Computed values

compound & symmetry & functional & volume [Å³/atom] & measured \\
\hline
SnBiSb2 & R3m & r2SCAN & 32 & - \\
chalcopyrite silver gallium telluride & - & r2SCAN & 31 & volume 29.51 Å³/atom (diffraction) \\